| Compound | Space group | Case | Method | Result | measured |
|---|---|---|---|---|---|
| HfZrO₄ (hafnium zirconate) | - | 2D form, -1% in-plane uniaxial strain perpendicular to the shortest lattice vector | PW91 | VBM depth below vacuum 8.2 eV | - |
| Cs₂SiCl₂F₄ | I4/mmm | under biaxial strain of +0.5% in the (110) plane | vdW-DF-C09 | theoretical minimum vertical band gap 5.426 eV | - |
| ZrHfSr₂O₆ | P4mm | - | DFT (PBEsol) | electron effective mass 0.57 m₀ | - |
| Pd₆GeBi | R3̄m | under biaxial strain of +3% in the (0001) plane | DFT (r2SCAN) | lattice constant a 4.644 Å; lattice parameter c 21.54 Å; crystal density 11.39 g/cm^3; avg. NN distance r_NN 2.596 Å; minimum distance from Bi to its nearest neighbors 2.843 Å; longest Bi–X distance (X = first-shell neighbor) 3.157 Å | - |
| SnGeN2 | Ima2 | -2.25% biaxial strain in the (001) plane | vdW-DF-C09 | mean atomic volume 14 A^3/atom | - |
| antiperovskite RhFe₃N | Pm3̄m | under biaxial strain of +0.5% in the (001) plane | DFT (PBEsol) | DOS near E_F (about ±0.2 eV) 1.084 states/eV per atom; near-E_F spin polarization -17.42 %; highest spin moment of any atom 2.416 Bohr magnetons; elastic strain energy 0.652 meV/atom; average in-plane stress (tensile positive) 2.020 GPa | - |
| Zr2Rh4AlSb | R-3m | +1% biaxial strain in the (0001) plane | DFT (r2SCAN) | DOS near E_F (about ±0.2 eV) 0.410 states/eV per atom; elastic strain energy 2.724 meV/atom; average in-plane stress (tensile positive) 2.578 GPa | - |
| cubic strontium titanium oxide | Pm3̄m | pressure: 16 GPa | PET-MAD-S 1.6 (machine-learned potential) | mean atomic volume 11 A^3/atom | SrTiO3 (Pm-3m) at ambient pressure: volume 11.85 Å³/atom (diffraction) |